Calculated properties

Al₂B₄SbPAs₄ (Cm) by PET-OMAD-S (machine-learned potential) -> volume 16.6 A^3/atom
AlB₃PSbAs₂ (Cm) by r²SCAN -> volume 16.5 A^3/atom
Zr₄NiP (P4/mcc) by PBEsol -> volume 17.9 A^3/atom
Ba₃In₂O₆ (I4/mmm) by r²SCAN -> volume 17.4 A^3/atom; vs observed: volume = 17.33 Å³/atom (diffraction)
SrAuAs (I4₁md) by r²SCAN -> volume 25.1 A^3/atom
Mg₃Zn₂STe₄ (Cm) by r²SCAN -> volume 29.6 A^3/atom
Ru2PdNiGe4 (Pm) by PBEsol -> volume 14.5 A^3/atom
Cs₂TlRuF₆ (Fm3̄m) by r²SCAN+D3(BJ)-ATM -> volume 19.8 A^3/atom
LaIr₂Al₃ (Cmcm) by PET-OMat-S (machine-learned potential) -> volume 18.6 A^3/atom
RhTeBr (P21/m) by r²SCAN+D3(BJ) -> volume 24.3 A^3/atom
Nb2Mo3S7Se3 (Cm) by rVV10 -> volume 19.8 A^3/atom
Mg₂GeSi₂O₈ (C2/m) by PBEsol -> volume 10.5 A^3/atom
RbZnAuTe₂ (Cmme) by PBEsol -> volume 32.2 A^3/atom
Zr₃Nb₂N₅ (C2/m) by PBEsol -> volume 11.3 A^3/atom
Na₂LaSbTe₂S₂ (P2/m) by HSE06 -> volume 29.3 A^3/atom
Nb₂SiSSe (P3m1) by r²SCAN+D3(BJ) -> volume 19.5 A^3/atom